Computed values

We ran PBE on NaNS2 (Imm2) and found that its calculated minimum direct band gap is 0.837 eV.
We ran PBEsol on Sn2SiGe3 (Imm2) (-0.5% biaxial strain in the (001) plane) and found that its lattice parameter a is 4.150 Å, its unit cell dimension b is 4.170 Å, its c-axis length is 17.94 Å, its crystal density is 5.171 g cm⁻³, its mean nearest-neighbour (NN) spacing is 2.515 Å and its minimum first-shell coordination distance d_min of Ge is 2.455 Å.
We ran PBE on ZnHgSeTe (P3m1) and found that its atomic volume is 30.0 Å³ per atom.
When HfGeO4 (No. 115) is calculated with r2SCAN, the atomic volume is 10.5 Å³ per atom. Experiment gives HfGeO4 (I41/a) a volume of 10.34 Å³/atom (diffraction).
When ordered Hg0.5Mg0.5Se (No. 156) is calculated with PET-OMat-S (machine-learned potential), the formation enthalpy is -0.71 eV/atom.
When ordered Sc0.8In0.2N (No. 166) is calculated with SevenNet-l3i5+D3(BJ) (machine-learned potential), the arithmetic mean of the Voigt and Reuss shear moduli is 121.8 GPa, the VRH-averaged elastic modulus E is 303.5 GPa, the elastic constant C11 is 375.1 GPa, the elastic constant C12 is 116.3 GPa, the elastic constant C13 is 110.9 GPa and the elastic constant C33 is 364.2 GPa.
We ran GFN1-xTB (tight binding) on CSi2N4 (P21/m) (+1% uniaxial strain along [010]) and found that its lowest zone-centre optic mode frequency (negative when imaginary) is 169.3 cm-1.
When ZnCd6S7 (No. 119) is calculated with LDA, the formation enthalpy is -0.70 eV/atom.